DFT results

When ThLa (space group No. 221) is calculated with SevenNet-0 (machine-learned potential) (remark: without LO-TO splitting), the highest optical phonon frequency at Γ is 31 cm^-1.

When Sc2InGaN4 (space group P21/m) (-2.4% biaxial strain in the (001) plane) is calculated with PET-OMat-S (machine-learned potential), the cell volume per atom is 11 A^3/atom.

When BaPbZr₂O₆ (space group No. 123) is calculated with r²SCAN, the density is 7.069 g cm⁻³, the mean nearest-neighbour (NN) spacing is 2.259 angstrom, the lattice parameter a is 4.183 angstrom, the c-axis length is 8.361 angstrom and the Zr-site bond length averaged over the 6 nearest neighbours is 2.091 angstrom.

When MnCoAs₄ (space group No. 10) (-2% equibiaxial strain in (001)) is calculated with GGA-PBEsol, the near-Fermi-level density of states (DOS, window half-width ≈ 0.2 eV) is 0.364 states/eV per atom, the spin polarization ratio near the Fermi energy is -54.76 %, the maximum atom-resolved spin moment is 0.578 μ_B, the energy relative to the unstrained structure is 13.86 meV/atom and the average in-plane stress (tensile positive) is -7.740 GPa.

We ran PET-OMat-S (machine-learned potential) on PtPdSi₂ (space group No. 26) and found that its cell volume per atom is 15 A^3/atom.

We ran HSE06@PBE on an isolated sheet of CdTeMoO₆ (under an in-plane biaxial strain of +1%) and found that its calculated Eg (direct) is 4.958 eV.

We ran vdW-DF-cx on Ag5CdSn2 (space group Pmm2) and found that its ΔHf is 0.0 eV per atom.

When InGaO₃ (space group No. 161) is calculated with r²SCAN, the compression modulus is 186 GPa.

When MnCoNi₂ (space group No. 25) is calculated with GGA-PBEsol (remark: doubtful), the net magnetization is 1.1 Bohr magnetons per atom.

When ordered Sn₀.₂Si₀.₈C (space group No. 156) (under uniaxial strain of -3% in the [11̄00] direction, other dimensions fixed) is calculated with GGA-PBE, the mean nearest-neighbour (NN) spacing is 1.903 angstrom, the minimum first-shell distance around C is 1.846 angstrom and the maximum first-shell bond length around carbon is 2.050 angstrom.

We ran PBE+U on Li₈Cu₃Co₂O₁₀ (space group No. 8) and found that its net magnetization is 0.0 Bohr magnetons per atom.

When MgCu₂ZnO₄ (space group No. 156) is calculated with GGA-PBEsol, the near-Fermi-level density of states (DOS, window half-width ≈ 0.2 eV) is 0.715 states/eV per atom.

We ran GGA-PBE on fluorite-type CoSi₂ (+1.6% (110) biaxial strain, out-of-plane dimension fixed) and found that its near-Fermi-level density of states (DOS, window half-width ≈ 0.2 eV) is 0.347 states/eV per atom and its mean Fermi velocity ⟨vF⟩ is 7.358 10⁵ m/s.

We ran optB88-vdW on PdHg₂Zn (space group No. 25) (+3% equibiaxial strain in (001)) and found that its calculated band gap Eg is 0.0 eV.

We ran r²SCAN+D3(BJ)-ATM on InAl₂P₂Sb (space group No. 156) and found that its shear sound speed (polycrystalline) is 3.081 km/s and its elastic-constant Debye temperature TD is 350.5 K.

When an isolated sheet of ordered Bi₂Se₀.₅Te₂.₅ (uniaxial Δa/a0 = +2%, with a the shortest lattice vector) is calculated with HSE06@PBE (remark: doubtful), the valence band maximum below the vacuum level is 6.0 eV.

We ran revPBE on ordered HfS₁.₇₅Se₀.₂₅ (space group No. 156) (-0.75% equibiaxial strain in (0001)) and found that its average electron effective mass is 0.49 m_e.

When HfZrTi₂O₈ (space group No. 35) (-1% axial strain in the [100] direction) is calculated with AM05 (remark: doubtful: the result may have an error that comes from the set-up or the analysis), the average electron effective mass is 1.95 m_e.

We ran LDA on YScIn₂N₄ (space group No. 8) (-2% equibiaxial strain in (100)) and found that its energy relative to the unstrained structure is 13.08 meV/atom and its average in-plane stress (tensile positive) is -8.712 GPa.

We ran rev-vdW-DF2 on GaSe (space group No. 12) and found that its cell volume per atom is 25 A^3/atom. In experiments on GaSe (P63/mmc), the volume is 24.24 Å³/atom (diffraction).

We ran GGA-PBE on Pd₃Zn₃SnGe (space group No. 6) and found that its near-Fermi-level density of states (DOS, window half-width ≈ 0.2 eV) is 0.285 states/eV per atom.

We ran LDA on Ga₂AlN₃ (space group No. 44) and found that its calculated band gap Eg is 2.5 eV. When Ga2AlN3 (alloy, P63mc) is measured, the band gap is 4.09 eV (film, photoluminescence peak).

When ordered Mg₀.₅Zn₀.₅O (space group No. 156) is calculated with WC, the calculated band gap Eg is 1.8 eV. Experiment gives Mg0.5Zn0.5O (alloy) a band gap of 4.5 eV (film, metastable solid solution).

We ran LAK on ordered Si₀.₅Ge₀.₅ (space group No. 44) (remark: doubtful: it includes the strain energy of another functional's geometry) and found that its ΔHf is 0.0 eV per atom.